{"formula": "orthorhombic MnFe3", "sg": "Cmmm, No. 65", "xc": "rSCAN", "near-Fermi-level density of states (DOS, window half-width ≈ 0.2 eV) [states/eV per atom]": 1.609, "mean magnitude of the group velocity on the Fermi surface [10⁵ m/s]": 2.998}
{"formula": "rhombohedral Hf2Zr2SnSe10", "sg": "R-3m, No. 166", "xc": "r2SCAN", "near-Fermi-level density of states (DOS, window half-width ≈ 0.4 eV) [states/eV per atom]": 0.285}
{"formula": "orthorhombic MgZn6O7", "sg": "Imm2, No. 44", "case": "biaxially strained by +3% in the (001) plane", "xc": "MACE-MPA-0 (machine-learned potential)", "mean atomic volume [Å^3/atom]": 13}
{"formula": "tetragonal FeNi3ZnAl3", "sg": "P4mm, No. 99", "xc": "LDA", "mean atomic volume [Å^3/atom]": 11}
{"formula": "NiAs-type barium oxide", "case": "-2.4% [1-100] uniaxial strain, lateral dimensions fixed", "xc": "PBEsol", "remark": "doubtful", "effective mass of electrons [m_e]": 0.52, "experiment": "unstrained BaO (phase not stated): electron mass = 0.86 m_e (500 to 700 K, polaron, Hall mobility)"}
{"formula": "rhombohedral SrLaFe2O6", "sg": "R32, No. 155", "xc": "HSE06", "computed band gap Eg [eV]": 0.0}
{"formula": "HfZr2S3Se3", "sg": "P3m1", "xc": "r2SCAN+rVV10", "effective mass of electrons [m_e]": 0.61}
{"formula": "Zn2SSe", "sg": "R-3m", "xc": "LDA", "remark": "without LO-TO splitting", "maximum zone-center phonon frequency (no LO-TO splitting) [cm⁻¹]": 244}
{"formula": "tetragonal KNi2Se2", "sg": "I4/mmm, No. 139", "case": "biaxially strained by -2% in the (001) plane", "xc": "PET-MAD-S 1.6 (machine-learned potential)", "remark": "without LO-TO splitting", "maximum zone-center phonon frequency (no LO-TO splitting) [cm⁻¹]": 223}
{"formula": "delta-AuSn", "sg": "P63/mmc", "xc": "PW91", "remark": "without LO-TO splitting", "maximum zone-center phonon frequency (no LO-TO splitting) [cm⁻¹]": 155}
{"formula": "Mg4SSeTe2", "sg": "Cm", "xc": "HSE06@PBE", "computed band gap Eg [eV]": 2.7}
{"formula": "orthorhombic Pd5In3", "sg": "Pbam, No. 55", "case": "biaxially strained by +1% in the (010) plane", "xc": "PBE", "lattice constant a [Å]": 5.807, "b lattice parameter [Å]": 11.21, "c-axis lattice parameter [Å]": 4.287, "density [g cm⁻³]": 10.43, "avg. NN distance rNN [Å]": 2.770, "d_min(Pd–first shell) [Å]": 2.729, "experiment": "Pd5In3 (Pbam): a = 5.6, b = 11.02, c = 4.239 Å (diffraction, on the paper's own axes)"}
{"formula": "YTiFe11C", "sg": "Imm2", "xc": "PBE", "lattice constant a [Å]": 4.821, "b lattice parameter [Å]": 8.537, "c-axis lattice parameter [Å]": 8.479}
{"formula": "Pd5PtGe3", "sg": "Amm2", "case": "+3% biaxial strain in the (001) plane", "xc": "PBEsol", "maximum distance from Ge to its first-shell neighbors [Å]": 2.790, "ε⊥ (normal to the (001) plane) [%]": -3.868}
{"formula": "CsCl-type cesium fluoride", "xc": "PBEsol", "density [g cm⁻³]": 5.494, "avg. NN distance rNN [Å]": 3.101, "lattice constant a [Å]": 3.581, "avg. NN distance at the Cs site (8 neighbors) [Å]": 3.101, "experiment": "CsF (Fm-3m): density = 4.64 g/cm³ (single crystal)"}
{"formula": "orthorhombic YGe3", "sg": "Cmcm, No. 63", "xc": "r2SCAN", "near-Fermi-level density of states (DOS, window half-width ≈ 0.2 eV) [states/eV per atom]": 0.292}